How well do first-principles methods describe wurtz-stannite AgCd2GaS4?

### Band gap
| source | value | notes |
|---|---|---|
| HISS | 2.72 eV | calculated |
| r2SCAN with spin-orbit coupling, on the r2SCAN structure | 1.58 eV | calculated |
| MS2 | 1.43 eV | calculated |
| G0W0 with spin-orbit coupling | 2.40 eV | calculated |
| revPBE | 1.08 eV | calculated |
| r2SCANh, on the r2SCAN structure | 2.21 eV | calculated |
| DFT-PBE | 1.02 eV | calculated |
| GW (G₀W₀@r2SCAN) | 2.41 eV | calculated |
| rev-vdW-DF2 | 0.95 eV | calculated |
| DFT (LDA) | 0.89 eV | calculated |
| G₀W₀@r2SCAN, plus r2SCAN's shift by spin-orbit coupling, on the r2SCAN structure | 2.40 eV | calculated |
| PBE0 | 2.88 eV | calculated |
| DFT-r2SCAN | 1.58 eV | calculated |
| DFT-PBEsol | 1.02 eV | calculated |
| lab | 2.28 eV | single crystal, 297 K, optical absorption edge |

### Density
| source | value | notes |
|---|---|---|
| HSE06+D3 | 4.85 g/cm³ | calculated |
| HSEsol | 4.83 g/cm³ | calculated |
| DFT-PBE | 4.57 g/cm³ | calculated |
| DFT-HSE06 | 4.65 g/cm³ | calculated |
| r2SCANh | 4.7 g/cm³ | calculated |
| DFT-r2SCAN | 4.69 g/cm³ | calculated |
| r2SCAN+rVV10 | 4.76 g/cm³ | calculated |
| DFT-PBEsol | 4.807 g/cm³ | calculated |
| lab | 4.7557 g/cm³ | orthorhombic, X-ray density |
| lab | 4.726 g/cm³ | orthorhombic, X-ray density |

### Volume
| source | value | notes |
|---|---|---|
| SevenNet-l3i5 (machine-learned potential) | 24.21 Å³/atom | calculated |
| BLYP | 25.59 Å³/atom | calculated |
| PBE0 | 23.61 Å³/atom | calculated |
| DFT-PBE | 24.09 Å³/atom | calculated |
| DFT-PBEsol | 22.84 Å³/atom | calculated |
| BEEF-vdW | 24.67 Å³/atom | calculated |
| DFT-HSE06 | 23.67 Å³/atom | calculated |
| vdW-DF-cx | 23.08 Å³/atom | calculated |
| r2SCAN+rVV10 | 23.13 Å³/atom | calculated |
| revTPSS | 23.67 Å³/atom | calculated |
| r2SCAN+D3 | 23.09 Å³/atom | calculated |
| DFT-r2SCAN | 23.47 Å³/atom | calculated |
| optB86b-vdW | 23.44 Å³/atom | calculated |
| r2SCAN-L | 23.67 Å³/atom | calculated |
| lab | 23.30 Å³/atom | 293 K, diffraction |